Calculated properties

zinc(II) sulfide (ZnS) (#160); DFT-LDA; volume: 19 Å³/atom; vs experiment: ZnS (10-layer polytype, P63mc): volume = 19.76 Å³/atom (diffraction)
Ga2AuZr (#123), at 1.5 GPa; HSE; volume: 17 Å³/atom
Ta2ZrC (#194); HSE12s+SOC; volume: 16 Å³/atom
BiCaBaF (#129); PBEsol+D3; volume: 29 Å³/atom
half-Heusler GaPtTa, +1% [110] uniaxial strain; PET-OMAD-S (machine-learned potential); volume: 18 Å³/atom
In2B3P3As2 (#160); GGA-PBEsol; volume: 17 Å³/atom
CoCaLiH6 (#216), -1% (110) biaxial strain; MACE-MPA-0 (machine-learned potential); volume: 9 Å³/atom
L10 VIr (P4/mmm); optB88-vdW; volume: 14 Å³/atom; vs experiment: volume = 14.00 Å³/atom (diffraction)
Zr2TiS2Se4 (#12); r2SCAN+D3(BJ); volume: 23 Å³/atom
tantalum metal (Ta) (#229); HSE; volume: 18 Å³/atom; vs experiment: volume = 18.06 Å³/atom (diffraction)
SnSi3 (#164); r²SCAN; volume: 23 Å³/atom
In2Ga3AlP6 (P-4m2); r²SCAN; volume: 22 Å³/atom